DFT results

PBEsol predicts that CdZn3Se2Te2 (Pm) (-1.2% equibiaxial strain in (010)) has a volume of 26.1 Å³/atom.

r2SCAN predicts that Co3AlNi2 (P3m1) has a formation energy of -0.06 eV/atom.

PBEsol predicts that InGaAlBN4 (I-4) has a density of 5.566 g/cm³, a mean distance to the nearest neighbour of 1.764 Å, a lattice constant a of 4.366 Å, a lattice constant c of 8.713 Å and a mean distance from N to its nearest neighbour of 1.624 Å.

optPBE-vdW predicts that Rh6Cu3SnSi2 (Immm) has a formation energy of -0.41 eV/atom.

SG4 gives chalcopyrite CdSnAs2 (I-42d) (+3% uniaxial strain along [110]) (remark: without LO-TO splitting) a highest zone-center phonon frequency of 222 cm-1.

SCAN gives B19 WIr (Pmma) a volume of 14.5 Å³/atom. Experiment gives it a volume of 14.78 Å³/atom (diffraction).

PET-MAD-S 1.6 (machine-learned potential) gives Ta2W2Cu (C2/m) a volume of 16.1 Å³/atom.

PBEsol predicts that Al3PAs2 (Imm2) has a static dielectric constant of 11.2.

HSE06 predicts that Ni2CuAl (Pmmm) (remark: doubtful: it includes the strain energy of another functional's geometry) has a formation energy of -0.36 eV/atom. Experimentally, Ni2CuAl (alloy, Pm-3m) has a formation enthalpy of -155.6 kJ/mol (high-temperature direct reaction calorimetry).

PET-OMat-S (machine-learned potential) predicts that AgCu2PS4 (Pmn21) (+1.6% equibiaxial strain in (001)) has a volume of 19.2 Å³/atom.

r2SCAN predicts that Na2ZnSnSe3S (Cm) has a volume of 27.5 Å³/atom.

WC gives SbGa3P2As2 (P3m1) (at 4 GPa) a volume of 22.7 Å³/atom.

evGW@r²SCAN predicts that BaAl2S4 (I422) has a calculated band gap of 5.78 eV. As measured, BaAl2S4 (cubic, Pa-3) has a band gap of 4.1 eV.

MS0 predicts that Sn2O3 (P21/c) (-0.75% equibiaxial strain in (001)) has a calculated smallest direct gap of 1.642 eV.

r2SCAN predicts that Ba4H4ICl3 (I4mm) has a hole mass (harmonic mean over directions) of 1.109 m_e.

SevenNet-l3i5 (machine-learned potential) gives HfAuAl (P63/mmc) an elastic constant C44 of 46.30 GPa, a Poisson's ratio (Hill average) of 0.374, a longitudinal speed of sound in a polycrystal of 4.059 km/s, a transverse speed of sound in a polycrystal of 1.820 km/s and an elastic Debye temperature of 232.5 K.

HSE06 gives GaIn4P2As3 (Imm2) (+1% equibiaxial strain in (001)) a calculated band gap of 0.77 eV.

rev-vdW-DF2 gives SnPtS2Se2 (Cm) (remark: without LO-TO splitting) a highest zone-center phonon frequency of 301 cm-1.

PBEsol predicts that Ta2Rh (I4/mcm) has a bulk modulus of 242 GPa.

HSE06 predicts that CaMnS2O8 (C2/m) has a lattice constant a of 8.233 Å, a lattice constant b of 5.302 Å, a lattice constant c of 7.248 Å, a density of 3.015 g/cm³, a mean distance to the nearest neighbour of 1.594 Å and a β of the conventional cell of 91.58 °.

LDA predicts that GaAl4N2As3 (R3m) (-0.75% equibiaxial strain in (0001)) has a calculated band gap of 0.00 eV.

HSE06 gives MnP-type WP (Pnma) ((010) in-plane biaxial strain of +2%, no out-of-plane cell relaxation) a density of states within about 0.2 eV of the Fermi level of 0.301 states/eV per atom, an energy relative to the unstrained cell of 22.71 meV/atom and a mean in-plane stress, positive in tension of 11.89 GPa.

optB86b-vdW predicts that CaAu2In2 (I4/mmm) has a density of states within about 0.2 eV of the Fermi level of 0.499 states/eV per atom.

HSE06 predicts that Nb4Co (I4/m) has a formation energy of 0.15 eV/atom.

r2SCAN gives Hf2Ga (I4/mcm) a resistivity times mean free path, ρλ (along c) of 8.222 10⁻¹⁶ Ω m².

MS2 gives NaAgIn2Se3Te (P1) (remark: doubtful: it includes the strain energy of another functional's geometry) an energy of mixing from Ag2In2Se3Te and Na2In2Se3Te in the C2 structure of 8.735 meV/atom.

r2SCAN predicts that Mg3Zn3Y4Mn2 (I4/mmm) (remark: doubtful: the cell and its end members may not have kept one structure) has an energy of mixing from Mg3Y2Mn and Zn3Y2Mn in the P4/mmm structure of 34.91 meV/atom.

PBEsol predicts that MnP-type NiSi (Pnma) (-1% biaxial strain in the (100) plane) has a density of states within about 0.2 eV of the Fermi level of 0.239 states/eV per atom, an energy relative to the unstrained cell of 2.257 meV/atom and a mean in-plane stress, positive in tension of -3.239 GPa.

PET-OMat-S (machine-learned potential) predicts that ScAuO2 (P63/mmc) (-1% equibiaxial strain in (0001)) has a mean lattice thermal conductivity at 300 K of 15.18 W/(m K), a lattice thermal conductivity across the c axis at 300 K of 12.86 W/(m K), a lattice thermal conductivity along the c axis at 300 K of 19.82 W/(m K) and a mean lattice thermal conductivity at 300 K with a single isotope of each element of 15.18 W/(m K).

SG4 gives ZrHfAg (P4/nmm) a density of states within about 0.2 eV of the Fermi level of 0.972 states/eV per atom.

HISS gives CuAl7 (Cmmm) a calculated band gap of 0.00 eV.

PBEsol predicts that MgHfAgZn (F-43m) has an elastic constant C44 of 68.40 GPa, a Drude plasma energy (mean over directions) of 5.178 eV, a resistivity times mean free path, ρλ (mean over directions) of 12.45 10⁻¹⁶ Ω m², a Poisson's ratio (Hill average) of 0.311, a longitudinal speed of sound in a polycrystal of 4.246 km/s and a transverse speed of sound in a polycrystal of 2.224 km/s.